Hf4P5 (I4/m) / MS-B86bl / cell volume per atom 19.4 Å3/atom
CaGe₄O₉ (C2, no. 5) / HSE06 / cell volume per atom 12.1 Å3/atom
barium oxide (BaO) (F-43m, no. 216) / BEEF-vdW / cell volume per atom 26.9 Å3/atom
LiYPo₂ (R-3m, no. 166) / PBEsol / cell volume per atom 29.6 Å3/atom
PdPt₃Sn₈ (Pm-3m, no. 221) / PET-MAD-S 1.6 (machine-learned potential) / cell volume per atom 22.8 Å3/atom
Ba₂Pb₂HfZr₃O₁₂ (P-4m2, no. 115) / SevenNet-l3i5 (machine-learned potential) / cell volume per atom 15.0 Å3/atom
Y₂Ag₂SeSTe₂ (Cm, no. 8) / r2SCAN / cell volume per atom 26.6 Å3/atom
Ti₂Sn (Pnma, no. 62) / PBEsol / cell volume per atom 17.8 Å3/atom; vs experiment: Ti2Sn (P63/mmc): volume = 17.81 Å³/atom (diffraction)
Hf3Zr2S9Te (Cm) / rVV10 / cell volume per atom 24.1 Å3/atom
MgZr₃Ru₄ (C2/m, no. 12) / r2SCAN / cell volume per atom 16.7 Å3/atom
NiAgCu₂ (R-3m, no. 166) / r2SCAN / cell volume per atom 12.7 Å3/atom
Mg₄Sb₂N (I4/mmm, no. 139) / PBEsol / cell volume per atom 19.2 Å3/atom
Ta₂MoPt (P4/mmm, no. 123) / EAM (force field) / cell volume per atom 17.1 Å3/atom
L12 TiPt₃ / r2SCAN / cell volume per atom 15.1 Å3/atom; vs experiment: volume = 14.80 Å³/atom (diffraction)
barium hexafluorotitanate (BaTiF₆) (Fm-3m, no. 225) / PBEsol / cell volume per atom 21.8 Å3/atom
InGa₂B₂N₅ (P1, no. 1) / r2SCAN / cell volume per atom 9.5 Å3/atom